When gamma TiAl is calculated with vdW-DF-cx, the average volume per atom is 15.9 Å3/atom.
When monazite-type LaVO4 is calculated with r2SCAN+rVV10, the average volume per atom is 13.8 Å3/atom. Measurements on it find a volume of 13.91 Å³/atom (diffraction).
We ran AM05 on orthorhombic BiSeI in Pnma (remark: it relaxed far from the starting structure) and found that its average volume per atom is 36.3 Å3/atom. In experiments on it, the volume is 32.34 Å³/atom (293 K, diffraction).
We ran r2SCAN+D4 on tetragonal EuIrGe3 in I4mm and found that its average volume per atom is 19.5 Å3/atom.
We ran HSEsol on L12 YPd3 in Pm-3m and found that its average volume per atom is 16.6 Å3/atom. As measured, it has a volume of 16.83 Å³/atom (diffraction).
When MgFe2O4 in Imma is calculated with HSE06+D3 (remark: D3 may have made this false), the average volume per atom is 10.2 Å3/atom. Measurements on MgFe2O4 (P4122) find a volume of 9.98 Å³/atom (diffraction).
We ran optB86b-vdW on monoclinic K2FeGe3Se8 in P2_1 and found that its average volume per atom is 28.1 Å3/atom. In experiments on it, the volume is 28.22 Å³/atom (153 K, diffraction).
We ran DFT (LDA) on orthorhombic GdSi in Pnma and found that its average volume per atom is 21.0 Å3/atom. As measured, it has a volume of 22.12 Å³/atom (diffraction).
We ran MS2 on L12 Mn3Ir in Pm-3m and found that its average volume per atom is 12.4 Å3/atom.
When tetragonal Mo5Si3 in I4/mcm is calculated with r2SCAN0, the average volume per atom is 14.0 Å3/atom. Measurements on it find a volume of 14.17 Å³/atom (diffraction).
When pyrite-type NiSe2 in Pa-3 is calculated with DFT-PBEsol, the average volume per atom is 16.5 Å3/atom. Experimentally, it has a volume of 17.67 Å³/atom (diffraction).
When cotunnite-type SrH2 in Pnma is calculated with MACE-MPA-0 (a learned potential that was trained on PBE), at its own relaxed structure and not DFT's, the average volume per atom is 15.2 Å3/atom. Experimentally, it has a volume of 14.93 Å³/atom (293 K, diffraction).